First-principles data

With r2SCAN, we obtain for rhombohedral Mg2RhZn3 (space group R-3m) a mean Bader basin volume (Mg) of 6.4 Å³, a mean Bader basin volume (Rh) of 27.2 Å³ and a mean Bader basin volume (Zn) of 17.9 Å³.

Calculations on Y5In2O2 (space group Imma) with r2SCAN yield a resistivity times mean free path along worst axis of 55.4 ×10⁻¹⁶ Ω m².

With r2SCAN, we obtain for orthorhombic BaCa2Zn2 (space group Cmmm) a nearest neighbours (Zn–Zn) of 2.61 Å, a nearest neighbours (Ca–Zn) of 3.10 Å and a nearest neighbours (Ba–Zn) of 3.53 Å.

With r²SCAN+SOC, we obtain for tetragonal LaFeIrGe2 (space group I-4m2) a magnetic anisotropy constant of 4.05 MJ/m³ and a magnetic anisotropy energy of 2.4 meV per magnetic atom.

With r2SCAN, we obtain for trigonal Pt2InSe3 (space group P-3m1) a mean Bader charge (Pt) of -0.10 e, a mean Bader charge (In) of 0.81 e and a mean Bader charge (Se) of -0.20 e.

Calculations on tetragonal Ti3NbZn2 (space group P4/mmm) with r2SCAN yield a mean Bader basin volume (Ti) of 12.5 Å³, a mean Bader basin volume (Nb) of 21.7 Å³ and a mean Bader basin volume (Zn) of 19.2 Å³.

Calculations on monoclinic C18H6S3 (space group P21) with HSE06 yield a computed band gap of 3.25 eV.

With r2SCAN, we obtain for Y2ScPdO (space group P4/mmm) a mean Bader basin volume (Y) of 16.6 Å³, a mean Bader basin volume (Sc) of 13.4 Å³, a mean Bader basin volume (Pd) of 37.5 Å³ and a mean Bader basin volume (O) of 12.1 Å³.

With r2SCAN, we obtain for orthorhombic Ti2PtN (space group Cmcm) an interband ε2 (3 eV) of 19 and an interband ε2 (5 eV) of 10.

With r2SCAN, we obtain for cubic CaYRh2 (space group Fm-3m) a colour CIELAB (L*) of 76, a colour CIELAB (a*) of -1, a colour CIELAB (b*) of 16 and a colour CIELAB (C*) of 16.

Calculations on orthorhombic C7H7N3O3 (space group Pmn21) with r²SCAN+rVV10 yield an energy of formation of -0.09 eV per atom.

Calculations on orthorhombic Bi2Te3 (space group Pnma) with r²SCAN+rVV10 yield a computed least direct gap slope with log volume of 2.54 eV and a hydrostatic bulk modulus of 21.4 GPa. As measured, Bi2Te3 (alpha, rhombohedral tetradymite, R-3m) has a bulk modulus of 32.5 GPa.

Calculations on the 193Ir Mössbauer effect in hexagonal BaIr3Sn2 (space group P6/mmm) with r2SCAN yield an isomer shift against Ir metal (Ir) of -0.91 mm/s.

With r²SCAN+rVV10 shifted to the HSE06 gap, we obtain for tetragonal MgGa2Se4 (space group I-42m) a refractive index at long wavelengths of 2.46, an electronic permittivity of 6.05, a refractive index at 589 nm of 2.66, a birefringence at long wavelengths of 0.013, a birefringence at 589 nm of 0.045 and an onset of direct absorption at 1 per μm of 2.29 eV. In experiments on MgGa2Se4 (I-4), the size of the birefringence is 0.048 (at 546 nm, polarizing microscope with Berek compensator).

With r²SCAN+rVV10, we obtain for rhombohedral LaHBrCl (space group R3m) an electrons per atom (filled shells, La 5d) of 1.8, an electrons per atom (filled shells, La 4f) of 0.2, a band centre from the valence band top (filled shells, La 4f) of -0.82 eV, an electrons per atom (filled shells, H 1s) of 1.1, a band centre from the valence band top (filled shells, H 1s) of -0.87 eV and an electrons per atom (filled shells, Br 4p) of 5.3.

Calculations on tetragonal YMnFeB2 (space group I-4m2) with r2SCAN yield a resistivity times mean free path along worst axis of 44.0 ×10⁻¹⁶ Ω m².

With r2SCAN, we obtain for monoclinic La2BeSiN (space group P21/m) a mean Bader charge (La) of 1.54 e, a mean Bader charge (Be) of 1.39 e, a mean Bader charge (Si) of -2.38 e and a mean Bader charge (N) of -2.10 e.

With r²SCAN+U shifted to the HSE06 gap, we obtain for rhombohedral Ti4V(PO4)6 (space group R-3) a refractive index at long wavelengths of 1.87, an electronic permittivity of 3.49, a refractive index at 589 nm of 1.98, a birefringence at long wavelengths of 0.044, a birefringence at 589 nm of 0.170 and an onset of direct absorption at 1 per μm of 2.34 eV.

Calculations on Sr2MnNbO6 (space group Pnma) with r²SCAN+U yield an energy of formation of -3.02 eV per atom.

With r2SCAN, we obtain for hexagonal BaLa2Cu6 (space group P6/mmm) a unscreened plasma energy of free electrons of 4.57 eV, a least unscreened plasma energy over polarisations of 3.63 eV, a lowest plasmon of 10.81 eV, a plasmonic quality −ε1/ε2 at 633 nm of 0.94, a sunlight absorbed by an opaque piece of 36 % and a daylight through a 10 nm film of 43 %.

With r2SCAN, we obtain for orthorhombic Ni2Pt (space group Fmm2) a nearest neighbours (Ni–Ni) of 2.43 Å and a nearest neighbours (Ni–Pt) of 2.51 Å.

Calculations on Ba8Se3S4 (space group C2/m) with r²SCAN+rVV10 yield a net moment of 0.06 μB per atom.

With r²SCAN+SOC, we obtain for rhombohedral Bi2CoAlO6 (space group R3) a valence spin splitting of 21 meV, a conduction spin splitting of 3 meV and a conduction spin splitting coefficient α of 0.16 eV Å.

With r2SCAN, we obtain for tetragonal Y4Ga2O (space group I4/mmm) a states at the Fermi level of 0.25 per eV per atom.